Computed values

crystal	symmetry	system	expt.	functional	remark	result
tetragonal BaAl3Si	I4mm, no. 107	(001) facet	-	DFT (r2SCAN)	-	surface energy γ 0.72 J/m²
orthorhombic Ni5Al3	Cmmm, no. 65	(010) facet, no spin	-	DFT (r2SCAN)	-	surface energy γ 2.25 J/m²
monoclinic CuMn2O5	C2/c, no. 15	-	-	r²SCAN+U	-	average volume per atom 9.7 Å^3/atom
monoclinic Na2LiCu(CO3)(PO4)	P2_1/m, no. 11	-	-	r²SCAN+U	-	G 30 GPa; modulus of elasticity 78 GPa
trigonal Sr3Ni2H9	P-3m1, no. 164	-	-	DFT (r2SCAN)	-	weight fraction released as H2 in the first step 0.09 %
orthorhombic FeGaSi	Fddd, no. 70	-	-	DFT (r2SCAN)	-	ΔHf -0.06 eV/atom
monoclinic Li5TiAs3	P2_1/c, no. 14	(011) facet	-	DFT (r2SCAN)	-	surface energy γ 0.62 J/m²
orthorhombic Sc2ZnN	Cmcm, no. 63	-	-	DFT (r2SCAN)	-	average volume per atom 15.1 Å^3/atom
orthorhombic Cd3TeS2	Fdd2, no. 43	-	-	hybrid DFT (HSE06)	-	average volume per atom 28.4 Å^3/atom
C40 TaSi2	P6422	(10-11) surface	-	DFT (r2SCAN)	-	surface energy γ 1.99 J/m²
ThP	Fm-3m	-	volume = 24.80 Å³/atom (diffraction)	DFT (r2SCAN)	-	average volume per atom 25.3 Å^3/atom
tetragonal ZnGa2SiAs4	I-42m, no. 121	(211) facet	-	DFT (r2SCAN)	-	surface energy γ 0.82 J/m²
zircon GdVO4	-	-	density = 5.47 g/cm³ (single crystal)	r²SCAN+U	-	ρ_calc 5.48 g/cc; energy above the lowest-energy combination of other phases -204 meV per atom
Ti2ZnN	Cmcm	-	-	DFT (r2SCAN)	-	bulk modulus B0 164 GPa
cubic CaCu4In	F-43m, no. 216	-	-	the RPA on formation and cohesion (on r²SCAN's orbitals)	from fcc In	formation energy in the random phase approximation -0.185 eV/atom
Y2CuSe	Cmcm	-	-	r²SCAN+rVV10	-	average volume per atom 22.8 Å^3/atom